Computed values

| Formula | Space group | Case | Method | Remark | Magnetic moment [μB per atom] | observed |
|---|---|---|---|---|---|---|
| monoclinic Co1 O8 S2 Sr1 | C2/m, #12 | - | LDA+U | - | 0.25 | - |
| hexagonal Co3 Ge2 Zn1 | P6/mmm, #191 | - | HSE06 | - | 0.63 | - |
| tetragonal N3 Ta1 V2 | P4/mmm, #123 | keeping the TaNb₂N₃ lattice | LDA+SOC | - | 0.04 | - |
| monoclinic ordered MnS₀.₇₅Te₀.₂₅ | Cm, #8 | keeping the Cd₄S₃Te lattice | vdW-DF-cx | - | 2.50 | - |
| tetragonal Cu2 Ni5 Pd1 | I4/mmm, #139 | - | HSE06 | - | 0.57 | - |
| TaIrCoNi | I-4m2 | on the lattice of TaIrPtNi | HSE06 | - | 0.72 | - |
| NbAl2Mn3 | P4/mmm | on the lattice of HfAl2Mn3 | rMS-RPBEl | - | 1.35 | - |
| orthorhombic Cu2 Mn1 S4 Zr1 | Fmm2, #42 | - | PBEsol+U | - | 0.00 | - |
| hexagonal Ce1 P1 Pd1 | P6₃/mmc, #194 | - | PBEsol+SOC | - | 0.29 | - |
| tetragonal Er1 Fe2 Si2 | I4/mmm, #139 | - | rev-vdW-DF2+U | - | 0.67 | - |
| cubic Al1 As1 Ni1 | F4̄3m, #216 | keeping the NiAlP lattice | LDA | - | 0.00 | - |
| cubic In4 Mn1 | Im3̄m, #229 | - | PBEsol | - | 0.00 | - |
| trigonal Al1 Fe1 Mo1 | P3̄m1, #164 | - | r2SCAN | not the ground state | 0.65 | - |
| orthorhombic As2 Ba1 Mn1 O1 Ti1 | Pmmm, #47 | - | AM05+U | - | 0.77 | - |
| tetragonal Ba1 Ni2 O7 Ti2 | I4/mmm, #139 | - | r2SCAN+rVV10 | not the ground state | 0.33 | - |
| full-Heusler Co₂FeSi | - | - | r2SCAN | - | 1.50 | saturation moment per atom = 1.5 μB (L2_1, 5 K, bulk, prepared at 1000 C) |
| quaternary Heusler MnCoNiSn | - | -0.5% biaxial strain parallel to (001) | PBEsol | - | 1.19 | unstrained MnCoNiSn (F-43m): saturation moment per atom = 1.2 μB (5 K, magnetisation isotherm to 50 kOe) |
| orthorhombic Al3 Cu2 Mn1 | Cmmm, #65 | - | MS1 | - | 0.00 | - |
| tetragonal Ir3 Mn1 | P4/mmm, #123 | +1.5% biaxial strain parallel to (110) | PBEsol | not the ground state | 0.00 | - |
| Eu2Pd3 | Immm | - | BEEF-vdW | - | 2.79 | - |
| tetragonal Fe1 Rb1 Se2 | I4̄m2, #119 | - | LDA | not the ground state | 0.00 | - |
| TaV2C3 | P-6m2 | - | AM05 | - | 0.17 | - |
| rhombohedral Ag2 Ir2 Ni1 | R3̄m, #166 | - | r2SCAN | - | 0.12 | - |
| trigonal Ca1 Pr2 S3 | P3̄m1, #164 | keeping the CaLu₂S₃ lattice | HSE06 | - | 0.69 | - |